First-principles data

| Compound | Space group | Theory | Remark | Result | observed |
|---|---|---|---|---|---|
| 3C-SiC | F-43m | PBE | - | volume per atom 10 Å^3/atom | volume 10.35 Å³/atom (diffraction) |
| ScGe3B3 | R3m | PET-OMat-S (machine-learned potential) | without LO-TO splitting | maximum zone-center phonon frequency (no LO-TO splitting) 978 1/cm | - |